Simulation summary

With revPBE, we obtain for Fe3MnPt3Ni5 [Pmmm] an average DOS within approximately ±0.4 eV of the Fermi level of 0.906 states/eV per atom, a spin polarization near the Fermi level of -47.54 % and a largest atomic spin magnetic moment of 3.388 Bohr magnetons. With DFT-PBE, we obtain for Na5LiS6 [No. 38] (+0.8% (010) biaxial strain) a CBM effective mass of 0.35 mₑ. Calculations on GeTaCSn [No. 156] (at 6 GPa) with DFT-PBEsol yield a ΔV/V0 of -5.673 %. Calculations on GeSiN2O [Cm] (+2% uniaxial strain along [010]) with MACE-MPA-0 (machine-learned potential) yield an E_strain of 3.565 meV per atom and a uniaxial normal stress (compression negative) of 4.428 GPa. With DFT-PBE, we obtain for InAlPAs [No. 25] a volume of 25 Å^3/atom. Calculations on InBPAs [No. 160] with PET-OMat-S+D3(BJ) (machine-learned potential) yield a ΔHf of 0.1 eV per atom. Calculations on Sr2Hf2O5Te [No. 97] with GLLB-SC yield a computed energy gap of 3.5 eV. Calculations on demicheleite-(Cl) (BiSCl) [Pnma] with PBE+D3(BJ) yield a lattice parameter a of 7.778 Å, a b-axis length of 3.986 Å, a c lattice constant of 9.745 Å, a mass per unit volume of 6.079 g cm⁻³, a nearest-neighbor distance averaged over all atoms of 2.729 Å and a shortest bond length from Bi to its first coordination sphere of 2.634 Å. In experiments on BiSCl (Pnma), a = 7.75, b = 3.994, c = 9.976 Å (powder X-ray diffraction, on the paper's own axes) and the density is 6.04 g/cm³ (298 K, X-ray). With DFT-PBE, we obtain for Y2Al5BN8 [P3m1] a hole effective mass mh* harmonically averaged over directions of 0.908 mₑ. With PBE0, we obtain for Ge7Se6Te [C2/m] a computed energy gap of 0.8 eV. With DFT-HSE06, we obtain for zinc-blende indium mononitride a computed minimum direct energy gap of 0.510 eV. Measurements on it find a band gap of 0.61 eV (zincblende, direct). With DFT-PBEsol, we obtain for ScAl3C3 [No. 187] an average DOS within approximately ±0.2 eV of the Fermi level of 0.506 states/eV per atom, a G_VRH of 21.66 GPa, a VRH Young's modulus of 61.55 GPa, an elastic modulus C11 of 226.5 GPa, an elastic modulus C12 of 150.8 GPa and an elastic modulus C13 of 49.98 GPa. With GW (G₀W₀@PBE), we obtain for rutile SnO2 [P42/mnm] a computed energy gap of 2.0 eV. Experiment gives SnO2 (P42/mnm) a band gap of 3.6 eV (n-type). Calculations on hafnium(III) nitride (HfN) [No. 194] (+1% biaxial strain parallel to (0001), zero out-of-plane strain) with DFT-r2SCAN (remark: doubtful: it includes the strain energy of another functional's geometry) yield an E_strain of 3.422 meV per atom. Calculations on Ca2Mn2N [No. 123] (+1% biaxial strain parallel to (001), zero out-of-plane strain) with DFT-PBEsol (remark: doubtful: differences from other cells or methods may come from unequal k-meshes, smearings or other settings) yield a largest atomic spin magnetic moment of 3.884 Bohr magnetons. With DFT-PBEsol, we obtain for Nd2PdO4 [I4/mmm] (on the lattice of Nd2CuO4) a net magnetic moment μ of 0.8 μ_B/atom. With DFT-PBE, we obtain for NaPt3Al [No. 191] (uniaxial strain ∥ [0001]: +2%) an average DOS within approximately ±0.2 eV of the Fermi level of 0.335 states/eV per atom, an E_strain of 3.166 meV per atom and a uniaxial normal stress (compression negative) of 2.890 GPa. Calculations on InAlBN3 [No. 156] with MACE-MPA-0 (machine-learned potential) yield a volume of 11 Å^3/atom. Calculations on Ga5AlAs6 [No. 156] (uniaxial strain ∥ [1-100]: +0.8%) with GFN1-xTB (tight binding) yield a volume of 24 Å^3/atom. With DFT-PBEsol, we obtain for bismuth antimonide (BiSb) [No. 13] (+0.5% (001) biaxial strain) a volume of 33 Å^3/atom. With PW91, we obtain for PbZn4S5 [No. 160] a CBM effective mass of 0.97 mₑ. With PBE+D3(BJ), we obtain for trigermanium tetranitride (Ge3N4) [No. 220] a computed energy gap of 1.6 eV. Calculations on LiZnC12 [P6/mmm] with DFT-PBEsol (remark: doubtful: it relaxed to a cell whose proportions differ from the given one's by over 8%) yield a volume of 12 Å^3/atom. Calculations on HfSiO4 [I41md] (at 15 GPa) with revTPSS yield a hole effective mass mh* harmonically averaged over directions of 1.610 mₑ.